DFT results

Ba(N$_{3}$)$_{2}$ (P2$_{1}$/m, monoclinic)
functional: r2SCAN+rVV10
crystal cohesive energy: 4.72 eV per atom

α-Al2O3 (R-3c)
functional: DFT (LDA)
electronic dielectric constant: 3.23
lab value: electronic permittivity = 3.1 (single crystal, 300 K)

TiOBr (Pmmn, orthorhombic), at the r2SCAN+U+rVV10 geometry
functional: CAM-B3LYP
calculated E$_{g}$^dir: 5.84 eV
lab value: band gap = 1.65 eV

Ti2AlC MAX phase (P63/mmc)
functional: r2SCAN+D3
atomic volume: 13.6 Å³ per atom

marcasite-type OsP$_{2}$
functional: r2SCAN0
atomic volume: 14.5 Å³ per atom
lab value: volume = 14.64 Å³/atom (diffraction)

α-CaF$_{2}$
functional: hybrid DFT (HSE06)
characteristic Debye temperature Θ: 505 K
lab value: Debye temperature = 474 K (from Debye-type fit to thermal expansion)

ZrSnS$_{3}$ (Pnma, orthorhombic)
functional: DFT (PBEsol)
ΔH$_{f}$: -1.15 eV per atom

D024 ZrPd$_{3}$ (P6$_{3}$/mmc, hexagonal)
functional: PET-OMATPES (a learned potential that was trained on r2SCAN), at its own relaxed structure and not DFT's
atomic volume: 16.0 Å³ per atom
lab value: volume = 15.74 Å³/atom (diffraction)

CsBi$_{3}$Se$_{5}$ (Pnma, orthorhombic)
functional: hybrid DFT (HSE06)
atomic volume: 33.4 Å³ per atom
lab value: volume = 32.86 Å³/atom (293 K, diffraction)

MnGa4 (Im-3m)
functional: vdW-DF-cx
remark: in its own antiferromagnetic order
magnetization M: 0.00 μB/atom

TlTiO(PO$_{4}$) (Pna2$_{1}$, orthorhombic)
functional: DFT (PBEsol)
lattice parameter along the a axis: 12.926 Å
unit-cell parameter b: 6.478 Å
c lattice constant: 10.580 Å
lab value: a = 12.906, b = 6.468, c = 10.519 Å (293 K, diffraction, on the paper's own axes)

Gd$_{5}$Si$_{3}$ (P6$_{3}$/mcm, hexagonal)
functional: optB86b-vdW
lattice parameter along the a axis: 8.528 Å
c lattice constant: 6.344 Å
lab value: a = 8.507 Å (Mn5Si3 type)

cubic CaZrO$_{3}$ (Pm$\bar{3}$m, cubic)
functional: B3LYP
calculated energy gap: 5.20 eV

GaCl$_{3}$ (C2/m, monoclinic)
functional: DFT (PBE)
ΔH$_{f}$: -1.15 eV per atom
lab value: formation enthalpy = -525 kJ/mol (298 K, thermochemical tables)

Cs$_{3}$As (P6$_{3}$cm, hexagonal)
functional: r2SCANh
calculated energy gap: 0.68 eV

NaNO2 (Imm2)
functional: r2SCAN+D4
remark: the highest polar mode's
zone-center transverse-optic mode frequency ω$_{TO}$: 1369 1/cm

skutterudite LaOs$_{4}$Sb$_{12}$
functional: revPBE
speed of sound for longitudinal waves: 4.23 km s⁻¹
transverse speed of sound: 2.38 km s⁻¹
characteristic Debye temperature Θ: 268 K
lab value: Debye temperature = 270 K (single crystal, calorimetric, relaxation calorimetry)

ZnWO4 (P2/c), on the r2SCAN+D4 structure
functional: DFT (r2SCAN)
electronic dielectric constant: 4.93

orthorhombic LiBH$_{4}$
functional: RPBE
remark: it relaxed far from the starting structure
ΔH$_{f}$: -0.30 eV per atom
lab value: formation enthalpy = -194 kJ/mol, or -0.335 eV/atom

calcite-type FeCO$_{3}$
functional: r2SCAN+U
ΔH$_{f}$: -1.61 eV per atom
lab value: formation enthalpy = -178.7 kcal/mol, or -1.55 eV/atom (siderite, 298 K)

monoclinic Nd$_{2}$Ti$_{2}$O$_{7}$ (P2$_{1}$, monoclinic)
functional: DFT (LDA)
atomic volume: 11.9 Å³ per atom
lab value: volume = 12.25 Å³/atom (diffraction)

Hg$_{3}$AsS$_{4}$Cl (P6$_{3}$mc, hexagonal)
functional: r2SCANh
ΔH$_{f}$: -0.34 eV per atom

alpha-quartz GeO$_{2}$ (P3$_{1}$21, trigonal)
functional: HSE06+D3
calculated E$_{g}$^dir: 5.63 eV
lab value: band gap = 6.6 eV (hexagonal, quartz type)

o-SiP, geometry from r2SCAN plus rVV10 nonlocal correlation
functional: G0W0@PBE
calculated E$_{g}$^dir: 2.09 eV
lab value: band gap = 1.71 eV

hcp Tm (P63/mmc)
functional: MS2
elastic constant C$_{33}$: 96.9 GPa
elastic constant C$_{44}$: 32.4 GPa
elastic constant C$_{66}$: 33.5 GPa
lab value: C33 = 81.5 GPa (ultrasonic velocities at room temperature), C44 = 28.2 GPa (ultrasonic velocities at room temperature)

InF$_{3}$ (R$\bar{3}$c, rhombohedral)
functional: r2SCAN+rVV10
ΔH$_{f}$: -2.83 eV per atom
lab value: formation enthalpy = -1189.9 kJ/mol (298 K)

orthoferrite YbFeO$_{3}$
functional: hybrid DFT (HSE06)
remark: of the electrons alone, at long wavelengths
RI: 2.24
birefringence: 0.0413
lab value: size of the birefringence = 0.042 (orthorhombic perovskite, at 633 nm)

K$_{4}$Nb$_{2}$S$_{11}$ (Pca2$_{1}$, orthorhombic)
functional: MS2
atomic volume: 26.6 Å³ per atom
lab value: volume = 25.87 Å³/atom (293 K, diffraction)

magnesite (MgCO$_{3}$)
functional: HSE06+D3
lattice parameter along the a axis: 4.609 Å
c lattice constant: 14.887 Å
lab value: a = 4.633, c = 15.016 Å (magnesite)

T′-phase Nd$_{2}$CuO$_{4}$
functional: r2SCAN+D4
remark: in its own antiferromagnetic order; 4f moments left out
magnetization M: 0.00 μB/atom

Heusler Co$_{2}$TiSi
functional: PET-OMat (a learned potential that was trained on PBE), at its own relaxed structure and not DFT's
ΔH$_{f}$: -0.68 eV per atom
lab value: formation enthalpy = -245.6 kJ/mol (powder, 298 K, high-temperature direct synthesis calorimetry)

Na2SiO3 (Cmc21)
functional: MACE-MPA-0 (a learned potential that was trained on PBE), at its own relaxed structure and not DFT's
ΔH$_{f}$: -2.31 eV per atom
lab value: formation enthalpy = -363 kcal/mol (298 K)